Computed values

Compound; Symmetry; System; Theory; Volume [Å^3/atom]; observed
fluorite-type Al2Cu; Fm-3m, no. 225; -; rev-vdW-DF2; 16.1; Al2Cu (I4/mcm): volume = 14.96 Å³/atom (diffraction)
monoclinic Ga4SnO8 (gallium tin oxide); C2/m, no. 12; +1.5% biaxial strain in the (100) plane; PBE; 12.2; -
rhombohedral GeSi7; R3m, no. 160; +2% biaxial strain in the (0001) plane; LDA; 20.7; -
hexagonal Ni7Al2Ge2 (nickel aluminum germanide); P-6m2, no. 187; -; PET-OMat-S (machine-learned potential); 12.3; -
NbWS2Se2; Pm; -1.5% uniaxial strain along [010]; GFN1-xTB (tight binding); 17.3; -
Zn2STe; P3m1; -; LDA; 22.9; -
cubic Sr2ZrTiO6 (strontium zirconium titanium oxide); Fm-3m, no. 225; +1% uniaxial strain along [111]; PET-OMat-S (machine-learned potential); 13.4; -
Mg10GeBi; C2; +0.8% biaxial strain in the (001) plane; LDA; 21.8; -
rhombohedral AsIn4PSb2; R3m, no. 160; -; PBEsol; 30.6; -
cubic BaCaHf2O6 (barium calcium hafnium oxide); Fm-3m, no. 225; -; PBEsol; 13.9; -
cassiterite (O2Sn); -; -; r2SCAN; 12.1; volume = 11.91 Å³/atom (diffraction)
ZrTa2C3; C2/m; -; PBEsol; 11.5; -
Ta2Ga3; P4/m; -; BLYP; 17.3; -
MnP-type AsV; -; -; PBE; 15.6; -
Ga2PAs; Cm; +1.5% uniaxial strain along [100]; CHGNet 0.3.0+D3(BJ) (machine-learned potential); 21.3; -
orthorhombic AsGaInP; Pmm2, no. 25; -; PET-MAD-S 1.6+D3(BJ) (machine-learned potential); 23.8; -
hexagonal BrMoP; P-6m2, no. 187; at 1.5 GPa; LDA; 17.3; -
Si2GeSn; P-6m2; -; PBEsol; 23.9; -
Ti3VO8; Cmmm; started as Cmmm (form 1); PBEsol; 10.2; -
cubic AlF3 (aluminum fluoride); Pm-3m, no. 221; +2% biaxial strain in the (001) plane; PET-MAD-S 1.6 (machine-learned potential); 12.1; unstrained AlF3 (R-3c): volume = 10.92 Å³/atom (diffraction)
HfWO5; Pmn21; -1.5% uniaxial strain along [100]; RPBE; 14.8; -
tetragonal intermetallic Mn2Fe2CoNi3; P4mm, no. 99; +1.5% biaxial strain in the (001) plane; MEAM (force field); 11.7; -
orthorhombic NaMnCl4 (sodium manganese chloride); Cmmm, no. 65; -; PBEsol; 23.1; -
hexagonal NaLiS2 (sodium lithium sulfide); P-6m2, no. 187; -; MACE-MPA-0 (machine-learned potential); 19.8; -
hexagonal Ga2SSe; P-6m2, no. 187; -; LDA; 22.2; -
orthorhombic AlAsGa4P4; Imm2, no. 44; +1.6% biaxial strain in the (001) plane; PBEsol; 21.0; -
rock-salt CTa; Fm-3m, no. 225; -; PBE; 11.2; volume = 11.04 Å³/atom (diffraction)
orthorhombic tridymite (SiO2); C2221; -0.75% uniaxial strain along [100]; non-SCC DFTB (tight binding); 13.8; unstrained SiO2 (C2221): volume = 15.08 Å³/atom (diffraction)
cubic O3PbZr; Pm-3m, no. 221; -; optB88-vdW; 14.8; O3PbZr (Pbam): volume = 14.25 Å³/atom (300 K, diffraction)
Ge2C3; R3m; -3% biaxial strain in the (0001) plane; LDA; 10.2; -
hexagonal NbWTe4 (niobium tungsten telluride); P-6m2, no. 187; -; vdW-DF-cx; 25.3; -
rock-salt NV; Fm-3m, no. 225; -; LDA; 8.4; volume = 8.79 Å³/atom (diffraction)